Computed values

Within a search for surface states (r2SCAN+rVV10), Mg₃Hg₂S₅ [I4̄m2] is found to have a theoretical energy depth to which empty surface states extend into the bandgap of 0.00 eV, a theoretical band gap narrowing due to occupied surface states of 0.00 eV and a theoretical total extent of surface states into the band gap of 0.00 eV.

Within r2SCAN+rVV10, Y₄N₂Te₂S [C2/m] is found to have a G of 36 GPa and a tensile modulus of 92 GPa.

Within r2SCAN+rVV10, CaCd₁₁Zn₄Se₁₆ [I4̄2m] is found to have a mass density of 5.36 g/cc, a decomposition energy (negative if stable) of 38 meV/atom and an atomization energy per atom of 2.90 eV per atom.

Within the study of doping limits (r2SCAN+rVV10, against HSE06's band edges), N2O4 [P21/c] is found to have a depth of the n-type pinning level below the bottom of the conduction band of 0.23 eV, a p-type doping limit relative to the valence band maximum of -0.15 eV and a lower of the n-type and p-type doping limits of -0.15 eV.

Cd7ZnTe8 [F-43m] was studied in r2SCANh, where its net spin moment equals 0.00 Bohr magnetons per atom.

Within r2SCAN, Zr2Ti2N3 [C2/m] is found to have a mass density of 6.17 g/cc, a decomposition energy (negative if stable) of -18 meV/atom, an atomization energy per atom of 6.77 eV per atom and a N(EF) of 0.47 per eV per atom.

Within HSE06, BiSc₁₂Al₁₁N₂₄ [Pm] is found to have a theoretical Eg^SOC of 2.21 eV, a mass density of 3.83 g/cc and a decomposition energy (negative if stable) of 261 meV/atom.

Within r2SCAN, Fe₃Co₄ [I4/mmm] is found to have a mass density of 8.48 g/cc, a decomposition energy (negative if stable) of 113 meV/atom, an atomization energy per atom of 4.78 eV per atom and a N(EF) of 0.78 per eV per atom.

Within r2SCAN+rVV10, (H₃O)MgZr₂(HSO₄)(SO₄)₅·3H₂O [P1] is found to have a volume of 11.1 Å^3/atom.

L12 TiCo₃ was studied in PBEsol, where its volume equals 11.0 Å^3/atom. In the lab, it shows a volume of 11.38 Å³/atom (diffraction).

Within HSE06, Ag₂ZnGeTe₄ [I4̄] is found to have a HSE06 hole complexity factor of 0.9, a hole mass mh along the lowest-mass direction with the HSE06 hybrid functional of 0.23 m_0, a largest eigenvalue of the HSE06 hole effective mass tensor of 0.44 m_0, a minimum vertical separation between the two highest valence bands near the VBM (HSE06) of 0.07 eV, an assured Nv*K* for holes (HSE06) of 0.9 and an assured hole density-of-states effective mass (HSE06) of 0.32 m_0.

Within a hybrid's calculation of manganese's light (HSE06 ΔSCF on r2SCAN+U's structure, scaled to measurement), Mg2CdZnSe4 [I-42m] is found to have a Mn²⁺ photoluminescence (PL) energy of 2.205 eV.